Crystal, Space group, Case, Theory, Remark, Result, measured
Cd2HgSSe2, I-4m2, -, PET-OMat-S (machine-learned potential), -, arithmetic mean of the Voigt and Reuss shear moduli 15.45 GPa; E_VRH 41.63 GPa; c11 71.14 GPa; c12 25.54 GPa; c13 39.78 GPa; c33 56.95 GPa, -
ZrTiW2N4, I-4m2, in the unit cell of ZrTiNb2N4, DFT-PBEsol, -, "near-Fermi-level density of states (DOS, window half-width ≈ 0.2 eV) 0.552 states/eV per atom", -
zinc-blende cadmium(II) sulfide, F-43m, biaxially strained by -2.4% in the (001) plane, PET-MAD-S 1.6 (machine-learned potential), -, E(ε) − E(0) 3.789 meV per atom; mean in-plane normal stress in the tension-positive convention -1.035 GPa, -
magnesium germanium nitride, R-3m, -, DFT-PBEsol, without LO-TO splitting, highest phonon wavenumber at q = 0 (without LO–TO splitting) 670 cm^-1, -
germanium, -, -, DFT-PBE, doubtful, "near-Fermi-level density of states (DOS, window half-width ≈ 0.2 eV) 0.030 states/eV per atom", -
K4ZnAs2, R-3m, biaxially strained by -1% in the (0001) plane, DFT-PBEsol, without LO-TO splitting, highest phonon wavenumber at q = 0 (without LO–TO splitting) 324 cm^-1, -
orthorhombic silicon disulfide, Ibam, "+2.4% (100) biaxial strain, out-of-plane dimension fixed", PBE+D3(BJ), -, calculated minimum direct band gap 3.054 eV, -
HfWVC2, R3m, -, DFT-PBEsol, -, formation enthalpy -0.47 eV/atom, -
sphalerite (zinc(II) sulfide), -, -0.5% axial strain in the [111] direction, HSE06@PBE, -, calculated minimum direct band gap 3.388 eV, "ZnS (sphalerite, F-43m): band gap = 3.8 eV (p-type)"
rock-salt hafnium monocarbide, -, -3% axial strain in the [001] direction, DFT-PBE, -, "ρ × λ parallel to the c axis 28.03 10⁻¹⁶ Ω m²; E(ε) − E(0) 18.48 meV per atom; σ (uniaxial, tension positive) -16.61 GPa", -
BaHgO2, R-3m, -, DFT-PBEsol, doubtful, orientation-averaged phonon thermal conductivity at 300 K 6.730 W/(m K); κL along the c axis at 300 K 8.651 W/(m K); orientation-averaged phonon thermal conductivity at 300 K for isotopically pure material 6.761 W/(m K), -
Au3Pb, Pm-3m, -, DFT-PBEsol, -, calculated density 16.99 g/cm3; average nearest-neighbor distance ⟨dNN⟩ 3.021 angstrom; unit cell dimension a 4.272 angstrom; average of the 12 shortest interatomic distances from the Au site 3.021 angstrom, -
Sr4Se3S, Pm-3m, -, DFT-PBEsol, -, formation enthalpy -2.09 eV/atom, -
Li2CuPb, F-43m, -, DFT-PBEsol, -, calculated Eg 0.00 eV, -
MgZnSe2, R-3m, -, PW91, doubtful, direction-averaged optical dielectric constant 9.065; directionally averaged long-wavelength refractive index 3.011, -
In2AlN3, I-4m2, -, DFT-PBEsol, -, volume per atom 13.6 A^3/atom, -
wurtzite MgSe, P63mc, -, DFT-PBEsol, -, polycrystalline transverse sound velocity 2.101 km s⁻¹; elastic Debye temperature θD 237.3 K, -
Ba3CdO4, Pm-3m, -, PBE+D3, -, "arithmetic mean of the Voigt and Reuss shear moduli 38.51 GPa; E_VRH 98.01 GPa; maximum zone-centre phonon frequency ω_max of the modelled cell 269.0 cm^-1; Poisson's ratio (Hill) 0.273; speed of sound (longitudinal, polycrystalline) 4.529 km s⁻¹; polycrystalline transverse sound velocity 2.532 km s⁻¹", -
Hf2ZrCN2, P-3m1, -, DFT (LDA), -, formation enthalpy -1.85 eV/atom, -
silicon-II, -, -, DFT-PBEsol, -, calculated density 3.102 g/cm3; average nearest-neighbor distance ⟨dNN⟩ 2.489 angstrom; unit cell dimension a 4.804 angstrom; c 2.605 angstrom; average of the 6 shortest interatomic distances from the Si site 2.528 angstrom, "Si (diamond cubic, Fd-3m): density = 2329 kg/m³ (298 K)"
SrHgO2, R-3m, -, HSE06@PBE, -, calculated minimum direct band gap 4.314 eV, -
NbSiC2, P-4m2, -, DFT-PBEsol, -, "near-Fermi-level density of states (DOS, window half-width ≈ 0.2 eV) 0.644 states/eV per atom; average vF 3.428 10⁵ m/s; arithmetic mean of the Voigt and Reuss shear moduli 49.06 GPa; E_VRH 135.9 GPa; c11 344.4 GPa; c12 89.21 GPa", -
hafnium, Fm-3m, -, DFT (LDA), -, "near-Fermi-level density of states (DOS, window half-width ≈ 0.2 eV) 1.341 states/eV per atom; average vF 5.208 10⁵ m/s; direction-averaged ωp 7.110 eV; direction-averaged ρλ 5.503 10⁻¹⁶ Ω m²", -
hcp Mg, P63/mmc, -, DFT-PBEsol, -, "near-Fermi-level density of states (DOS, window half-width ≈ 0.2 eV) 0.427 states/eV per atom; arithmetic mean of the Voigt and Reuss shear moduli 20.31 GPa; E_VRH 51.71 GPa; c11 65.52 GPa; c12 26.44 GPa; c13 21.76 GPa", "shear modulus = 17.2 GPa (293 K), Young's modulus = 45 GPa (soft), C11 = 59.7 GPa (hcp, single crystal, 298 K), C12 = 25.7 GPa (single crystal), C13 = 21.7 GPa (experimental value quoted from the AIP Handbook)"